First-principles data

With PET-MAD-S 1.6 (machine-learned potential), we obtain for Pb3Sn2S4Se (space group R3m, rhombohedral) a volume of 26.5 Å³ per atom.
With DFT-PBEsol, we obtain for SnGe3O8 (space group C222) a volume of 11.3 Å³ per atom.
Calculations on Ba2SnTiO6 (space group Fm-3m, cubic) with rigid-ion Morse (force field) yield a volume of 13.4 Å³ per atom.
Calculations on MgHg3S2O2 (space group P3m1, trigonal) with MACE-MPA-0 (machine-learned potential) yield a volume of 20.8 Å³ per atom.
Calculations on HfSnO4 (space group Cmmm, orthorhombic) with optB88-vdW yield a volume of 12.6 Å³ per atom.
With DFT-r2SCAN, we obtain for Na4Br3Cl (space group Pm-3m) (remark: doubtful: the differences between the cells may be largely numerical noise or rounding) a volume of 24.7 Å³ per atom.
Calculations on tolbachite (copper(II) chloride) with r2SCAN+D3(BJ) yield a volume of 21.4 Å³ per atom. Measurements on CuCl2 (C2/m) find a volume of 21.92 Å³/atom (diffraction).
With DFT-PBEsol, we obtain for RbC2N3 (space group Pbcm) a volume of 17.6 Å³ per atom. As measured, it has a volume of 18.06 Å³/atom (diffraction).
Calculations on CsRb4Ca2As3 (space group I4/mmm) with DFT-PBE yield a volume of 37.9 Å³ per atom.
With PBE+U, we obtain for BaPbTi2O6 (space group I4mm) a volume of 13.1 Å³ per atom.
Calculations on MgCdZn6O8 (space group Cm) with PBE+D3(BJ) yield a volume of 12.6 Å³ per atom.
With DFT-PBEsol, we obtain for bcc niobium a volume of 17.5 Å³ per atom. In experiments on it, the volume is 17.98 Å³/atom (diffraction).
Calculations on Na3AsS2Se2 (space group P2_1, monoclinic) with DFT-PBEsol yield a volume of 22.8 Å³ per atom.
Calculations on PbO (lead(II) oxide) (space group P4/nmm, tetragonal) with rVV10 yield a volume of 20.8 Å³ per atom. Measurements on it find a volume of 19.64 Å³/atom (diffraction).
Calculations on Mn3Fe3Sb2P (space group P-6, hexagonal) with DFT-r2SCAN yield a volume of 14.6 Å³ per atom.
With rev-vdW-DF2, we obtain for HfZrCl8 (space group P-1, triclinic) a volume of 26.9 Å³ per atom.
With MACE-MPA-0+D3(BJ) (machine-learned potential), we obtain for SnSi3O8 (space group Immm, orthorhombic) a volume of 9.1 Å³ per atom.
With Stillinger-Weber (force field), we obtain for Cd4Zn2Te3S3 (space group C2, monoclinic) a volume of 27.4 Å³ per atom.
Calculations on zinc-blende copper(I) chloride (space group F-43m, cubic) with DFT-PBE yield a volume of 19.9 Å³ per atom. Experimentally, it has a volume of 19.90 Å³/atom (diffraction).
With DFT-PBE, we obtain for rock-salt magnesium oxide a volume of 9.6 Å³ per atom. Experimentally, it has a volume of 9.35 Å³/atom (300 K, diffraction).
With DFT-PBEsol, we obtain for SnAl2GeO6 (space group R3, rhombohedral) a volume of 10.2 Å³ per atom.
With PET-MAD-S 1.6 (machine-learned potential), we obtain for Pb4SeS3 (space group Pm-3m, cubic) a volume of 27.5 Å³ per atom.
With PBE+D3(BJ), we obtain for NbO2 (niobium dioxide) (space group P6_3/mmc, hexagonal) a volume of 12.0 Å³ per atom. When NbO2 (I41/a) is measured, the volume is 11.72 Å³/atom (diffraction).
With DFT-PBEsol, we obtain for Ga2O3 (gallium oxide) (space group R-3, rhombohedral) a volume of 10.2 Å³ per atom. As measured, Ga2O3 (C2/m) has a volume of 10.44 Å³/atom (273 K, diffraction).
Calculations on Hf2Ta2WC5 (space group Imm2, orthorhombic) with DFT-PBEsol yield a volume of 11.3 Å³ per atom.
Calculations on VCo3 (space group I4/mmm, tetragonal) with MEAM (force field) (remark: doubtful: it relaxed to a cell whose proportions differ from the given one's by over 8%) yield a volume of 11.2 Å³ per atom. When VCo3 (P6/mmm) is measured, the volume is 11.21 Å³/atom (diffraction).
With MACE-MPA-0 (machine-learned potential), we obtain for CsRbSnI6 (space group F-43m, cubic) a volume of 47.3 Å³ per atom.
Calculations on ZnBi2Te4 (space group R-3m, rhombohedral) with rev-vdW-DF2 yield a volume of 31.4 Å³ per atom.
Calculations on La3YSe4 (space group Pm-3m, cubic) with vdW-DF yield a volume of 29.1 Å³ per atom.
Calculations on SnGeBi4Se8 (space group Cm) with PBE+D3(BJ) yield a volume of 27.3 Å³ per atom.
With DFT-r2SCAN, we obtain for CoIr2Si6 (space group Immm, orthorhombic) a volume of 14.2 Å³ per atom.
With DFT-r2SCAN, we obtain for wurtzite cadmium telluride (space group P6_3mc, hexagonal) a volume of 35.3 Å³ per atom. Experimentally, CdTe (F-43m) has a volume of 34.01 Å³/atom (diffraction).